Computed values

Calculations on orthorhombic BaCaTi2O6 (barium calcium titanium oxide) (Imm2, #44) ((100) plane strained biaxially by +1%) with CHGNet 0.3.0 (machine-learned potential) yield a mean atomic volume of 13.2 Å^3/atom.
With HSE06@PBE, we obtain for rhombohedral InB2P3 (R3, #146) (+2% (11-20) biaxial strain, out-of-plane dimension fixed) a theoretical electronic band gap of 1.09 eV.
Calculations on monoclinic Pb4Mg4S7Se (Cm, #8) ((100) plane strained biaxially by -0.5%) with WC yield a theoretical minimum direct band gap of 1.653 eV.
With r²SCAN, we obtain for cubic AgCuPdSb (silver copper palladium antimonide) (F-43m, #216) a lowest optical-branch frequency at the BZ center (negative for an imaginary mode) of 95.16 cm-1.
With HSE, we obtain for perovskite strontium cobaltate (-2.4% (001) biaxial strain, out-of-plane dimension fixed) a largest on-site spin moment of 1.983 μB. Measurements on SrCoO3 (cubic perovskite, Pm-3m) find an ordered moment of 2.5 μB (single crystal, for Co, high-pressure synthesis).
Calculations on cubic perovskite rubidium calcium trifluoride with LDA (remark: without LO-TO splitting) yield a top zone-centre optical mode of 456 cm-1.
Calculations on orthorhombic Sn4CGe3 (Amm2, #38) with revPBE (remark: doubtful: it includes the strain energy of another functional's geometry) yield an enthalpy of formation of 0.39 eV/atom.
With LDA, we obtain for SiO2 (P1) (remark: doubtful) a hole effective mass mh* harmonically averaged over directions of 4.543 m₀.
Calculations on tetragonal PbCr2SiO6 (P4mm, #99) with LDA yield an average DOS within approximately ±0.2 eV of the Fermi level of 0.381 states/eV per atom, a spin polarization around the Fermi energy of 98.32 % and a largest on-site spin moment of 2.111 μB.
Calculations on monoclinic ordered Ge0.5Si2.5N4 (Pm, #6) (+3% strain applied along the [010] axis) with GGA-PBE yield a mean atomic volume of 11.2 Å^3/atom.
Calculations on cubic BaSrZrHfO6 (F-43m, #216) with PBE0@PBE yield a theoretical minimum direct band gap of 5.976 eV.
Calculations on trigonal HfZrTiN3 (hafnium zirconium titanium nitride) (P3m1, #156) with PW91 yield an average DOS within approximately ±0.2 eV of the Fermi level of 0.340 states/eV per atom.
Calculations on a free-standing 2D crystal of ZrTe5 (zirconium pentatelluride) with GGA-PBEsol (remark: doubtful) yield a WF of 4.39 eV.
Calculations on rhombohedral Hg2BiCl (mercury bismuth chloride) (R3m, #160) with GGA-PBE yield a mean atomic volume of 38.1 Å^3/atom.
Calculations on zeta phase FeZn13 with GGA-PBEsol yield a minimum distance from Zn to its nearest neighbors of 2.491 Å and a d_max from Zn to its first coordination shell of 3.102 Å.
With r²SCAN, we obtain for monoclinic Hf3SnO8 (hafnium tin oxide) (P2/m, #10) an average of the 6 shortest interatomic distances from the Sn site of 2.075 Å.
Calculations on hexagonal CrWN2 (chromium tungsten nitride) (P-6m2, #187) ((0001) plane strained biaxially by -1.5%) with r2SCAN+rVV10 yield a magnetization M of 0.42 μ_B/atom.
Calculations on MgSnN2 (P3m1) (on the lattice of MgGeN2) with HSE yield a theoretical electronic band gap of 1.53 eV. Experimentally, unstrained MgSnN2 (alloy, Fm-3m) has a band gap of 2.3 eV.
Calculations on a free-standing 2D crystal of SnZnTe2 (tin zinc telluride) (both in-plane lattice constants changed by +1.5%) with GGA-PBEsol (remark: doubtful) yield an electron affinity χ of 4.66 eV.
Calculations on hexagonal NbWS4 (niobium tungsten sulfide) (P-6m2, #187) ((0001) plane strained biaxially by +0.8%) with rev-vdW-DF2 yield a mean atomic volume of 18.8 Å^3/atom.
With GGA-PBEsol, we obtain for WMo3N2 (Imm2) (+1.5% biaxial strain in the (001) plane) a unit-cell parameter a of 4.244 Å, a cell parameter along the b axis of 4.271 Å, a lattice parameter c of 7.927 Å, a crystal density of 11.55 g/cm^3, a ⟨dNN⟩ of 2.073 Å and a minimum distance from W to its nearest neighbors of 2.062 Å.
Calculations on rhombohedral HfZr2NbO8 (hafnium zirconium niobium oxide) (R-3m, #166) with MACE-MPA-0 (machine-learned potential) yield a C44 of 154.8 GPa, a VRH Poisson's ratio of 0.344, a polycrystalline P-wave velocity of 7.116 km/s, a transverse elastic wave velocity in the polycrystal of 3.472 km/s and a θD from elastic constants of 521.1 K.
Calculations on tetragonal TiSiO4 (titanium orthosilicate) (P-421m, #113) with MACE-MPA-0 (machine-learned potential) yield a modulus of rigidity (Hill average) of 151.8 GPa, an E_VRH of 378.4 GPa, a C11 of 341.8 GPa, a C12 of 177.2 GPa, a C13 of 170.0 GPa and a C33 of 577.4 GPa.
Calculations on cubic Ba2SnTiO6 (barium tin titanium oxide) (Fm-3m, #225) with AM05 yield an enthalpy of formation of -2.76 eV/atom.